Calculated properties

Crystal & Symmetry & Case & Theory & Remark & Result & measured \\
\hline
intermetallic La$_{2}$Rh$_{2}$Zn & C2/c & - & r²SCAN & - & rms electron velocity at the Fermi level 3.29 10⁵ m/s; plasma frequency for light polarized along a 2.67 eV; plasma frequency ω$_{p}$ along b 2.61 eV; plasma frequency ω$_{p}$ along c 2.48 eV & - \\
GeSi15F64 & P-43m & - & rev-vdW-DF2 & - & volume 16.1 A^3/atom & - \\
titanium platinum antimonide Ti$_{3}$Pt$_{4}$Sb$_{4}$ & I$\bar{4}$2m & - & r²SCAN & - & calculated density 9.98 g/cm3; signed distance to the hull of all other phases (positive above) -138 meV per atom; cohesive energy of the solid 5.14 eV atom⁻¹ & - \\
Al$_{2}$SbAs & I$\bar{4}$2d & - & r²SCAN & - & formation energy from the elements -0.43 eV atom⁻¹ & - \\
Sr$_{2}$CoSi$_{2}$O$_{7}$ & P$\bar{4}$2$_{1}$m & - & r²SCAN+U & - & magnetization M 0.00 μ_B/atom & saturation moment per atom 0.2917 μB (single crystal, in a saturating field, 2 K, high-field magnetization up to 32 T) \\
magnesium tantalum nitride MgTa$_{2}$N$_{3}$ & Immm & - & r²SCAN & - & magnetization M 0.00 μ_B/atom & - \\
Fe2Pt5 & C2/c & (31-2) surface & r²SCAN & - & work function φ 5.17 eV & - \\
scandium telluride Sc$_{5}$Te$_{2}$ & Cmcm & (151) face & r²SCAN & - & E$_{surf}$ 0.90 J m-2 & - \\
CuIn$_{2}$AsSe$_{2}$ & I$\bar{4}$m2 & - & HSE & - & calculated bandgap 0.52 eV & - \\
Na$_{3}$SI & Pnma & - & r²SCAN+rVV10 & - & shear modulus 11 GPa; Young modulus 28 GPa & - \\
AlB2-type CaGa$_{2}$(0001) & P6/mmm & - & BEEF-vdW, on RPBE's structures & - & adsorption energy ΔE_H calculated with the BEEF-vdW functional -0.49 eV & - \\
Ba2ThHf6O16 & R-3 & neutral O vacancy & r²SCAN & - & vacancy-induced change in total magnetic moment 0.00 μ_B & - \\
TiTa6W5 & Immm & (101) surface & r²SCAN & - & work function φ 4.00 eV & - \\
Li2CdSb & Fm-3m & (111) surface, another cut & r²SCAN+rVV10 & - & E$_{surf}$ 0.53 J m-2 & - \\
NiTh4S3 & I4/mmm & - & r²SCAN+rVV10 & 73% if the elements aren't told apart & fraction of the Wulff shape covered by the predominant {hkl} family 49 % & - \\
LiYbO2 & I41/amd & - & HSE & - & calculated E$_{g}$ (direct) 4.82 eV & - \\
SrMn$_{3}$(PO$_{4}$)$_{3}$ & Imma & - & r²SCAN+U & - & B$_{0}$ 106 GPa & - \\
hafnium titanium silicide Hf$_{2}$Ti$_{3}$Si$_{4}$ & P2$_{1}$/c & (100) face & r²SCAN & - & H adsorption energy (r2SCAN) -0.91 eV & - \\
Ag$_{16}$ScIn$_{7}$Al$_{8}$Se$_{32}$ & I$\bar{4}$ & - & HSEsol & - & magnetization M 0.00 μ_B/atom & - \\
magnesium tin oxide MgSn$_{2}$O$_{5}$ & Cmcm & - & HSE06 with spin-orbit coupling where it matters, at 300 K & - & density of states effective mass for electrons m$_{de}$ with the HSE06 hybrid functional 0.30 m_0 & - \\
zirconium aluminum carbide ZrAl$_{8}$C$_{7}$ & R$\bar{3}$m & (10$\bar{1}$4) face & RPBE & on (10−14), next to Al and C & E$_{a}$(H$_{2}$(g) dissociative adsorption, RPBE) 0.476 eV; RPBE transition-state energy for H$_{2}$ dissociation 0.48 eV & - \\
barium hafnium titanium oxide Ba$_{8}$HfTi$_{7}$O$_{24}$ & I4mm & (100) face, atoms: as cut & r²SCAN+rVV10 & from the mean of two faces 2.6 eV apart & ionisation potential from a semi-local functional 4.54 eV; semi-local DFT electron affinity (EA) 2.28 eV & - \\
Ag$_{2}$CdSiTe$_{2}$Se$_{2}$ & C2 & - & r²SCAN+rVV10 & - & volume 28.1 A^3/atom & - \\
LaRhTeO$_{6}$ & P$\bar{3}$1c & neutral vacant O site (VO), oxygen chemical potential at its upper limit & HSE & - & energy of formation 3.26 eV & - \\
AgPbSbTe$_{3}$ & Imm2 & neutral vacant Ag site (VAg), silver chemical potential at its upper limit & r²SCAN+rVV10 & - & energy of formation 0.22 eV & - \\
magnesium zinc tin sulfide Mg$_{15}$Zn$_{16}$SnS$_{32}$ & I$\bar{4}$m2 & - & r²SCANh & - & magnetization M 0.00 μ_B/atom & - \\
Ga$_{9}$As$_{8}$N & P1 & - & HSE & - & calculated E$_{gap}$ with SO coupling 0.62 eV; calculated density 5.38 g/cm3; signed distance to the hull of all other phases (positive above) 89 meV per atom & - \\
intermetallic BaCaBi$_{3}$ & Pnna & - & r²SCAN+rVV10 & - & elongation of the equilibrium morphology 1.02; flatness of the Wulff polyhedron 1; fraction of the Wulff shape covered by the predominant {hkl} family 22 %; weighted surface energy of the Wulff shape 0.556 J m-2; formation energy at a particle size of 5 nm -0.698 eV atom⁻¹; Wadell sphericity of the Wulff polyhedron 0.94 & - \\
cubic Sc$_{2}$O$_{3}$ & - & - & r²SCAN+rVV10 & - & volume 11.8 A^3/atom & volume 11.96 Å³/atom (diffraction) \\
Sc$_{6}$SiS$_{4}$ & C2/m & - & r²SCAN & - & B$_{0}$ 87 GPa & - \\
AgAsSe(100) & Pnma & - & RPBE & relaxed again to a b axis 7% longer than its try's & ΔE_OH* (RPBE) 1.06 eV; ΔE_OOH* (RPBE) 4.64 eV; RPBE adsorption energy difference (OH minus OOH) -3.588 eV & - \\
Ti$_{8}$CN$_{3}$(010) & Cmmm & - & RPBE & - & energy of nitrogen adsorption with the revised Perdew–Burke–Ernzerhof (RPBE) functional -2.07 eV & - \\